Simulation summary

Experiment gives unstrained PbSe (Fm-3m) a volume of 28.67 Å³/atom (298 K, diffraction). According to GFN1-xTB (tight binding), B1 lead(II) selenide (under biaxial strain of -1% in the (001) plane) has a volume of 25 Å³/atom. According to GGA-PBEsol, monoclinic Ge4WZrO8 [P2/m, No. 10] has a volume of 14 Å³/atom. According to GGA-PBE, monoclinic ordered PbSe0.5Te0.5 [Pm, No. 6] (under biaxial strain of +3% in the (010) plane) has a volume of 34 Å³/atom. According to SevenNet-0 (machine-learned potential), monoclinic ordered Mg0.5Zn0.5O [Cm, No. 8] (uniaxial strain ε = +1.2% along [010]) has a volume of 12 Å³/atom. At the r²SCAN level, TaNb2N3 [Amm2] shows a volume of 11 Å³/atom. At the GFN1-xTB (tight binding) level, hexagonal ordered W0.25Mo0.75Se2 [P-6m2, No. 187] (remark: doubtful: it relaxed to a cell whose proportions differ from the given one's by over 8%) shows a volume of 20 Å³/atom. According to GGA-PBEsol, tetragonal Fe2CoMn [P4/mmm, No. 123] has a volume of 10 Å³/atom. According to GGA-PBEsol, tetragonal GdAgOSe [I41md, No. 109] has a volume of 19 Å³/atom. According to PET-OMAD-S (machine-learned potential), tetragonal Li4BN2Cl [P4/mmm, No. 123] has a volume of 17 Å³/atom. As measured, TaSnS2 (P63/mmc) has a volume of 20.49 Å³/atom (diffraction). At the GGA-PBE level, TaSnS2 [P63/mmc] shows a volume of 21 Å³/atom. Experimentally, PdTe2 (P-3m1) has a volume of 23.90 Å³/atom (113 K, diffraction). At the GGA-PBEsol level, trigonal palladium ditelluride [P-3m1, No. 164] shows a volume of 25 Å³/atom. According to GGA-PBEsol, orthorhombic W2MoS6O3 [Cmmm, No. 65] has a volume of 23 Å³/atom. According to PET-OMat-S (machine-learned potential), tetragonal Sr3HfMn2O9 [P4mm, No. 99] has a volume of 13 Å³/atom. In experiments on ZnTe (P63mc), the volume is 27.59 Å³/atom (diffraction). According to Stillinger-Weber (force field), wurtzite zinc telluride has a volume of 28 Å³/atom. According to GGA-PBE, orthorhombic SrGaAlTe4 [I222, No. 23] has a volume of 34 Å³/atom. According to GGA-PBE, tetragonal MnCo2Pd [P4mm, No. 99] (uniaxial strain ε = +3% along [110]) has a volume of 13 Å³/atom. At the SevenNet-0 (machine-learned potential) level, orthorhombic titanium orthosilicate [Cmmm, No. 65] (under biaxial strain of +1.6% in the (001) plane) shows a volume of 10 Å³/atom. At the GGA-PBE level, La2Y2Al2O9 [P3m1] shows a volume of 13 Å³/atom. According to PET-OMat-S (machine-learned potential), orthorhombic Sc2InN3 [Immm, No. 71] has a volume of 12 Å³/atom. At the GGA-PBEsol level, monoclinic Cr4ZrMo3N8 [Cm, No. 8] (uniaxial strain ε = -1.2% along [010]) shows a volume of 9 Å³/atom. At the MACE-MPA-0 (machine-learned potential) level, orthorhombic BaSrZr2O6 [Pmm2, No. 25] (uniaxial strain ε = +2.4% along [001]) shows a volume of 15 Å³/atom. According to GGA-PBE, trigonal MgCdZn2S4 [P3m1, No. 156] (uniaxial strain ε = -1.5% along [11-20]) has a volume of 22 Å³/atom. At the GGA-PBE level, MgCuSe2 [P3m1] shows a volume of 24 Å³/atom. According to GGA-PBE, RhIr3O8 [Cmmm] has a volume of 11 Å³/atom.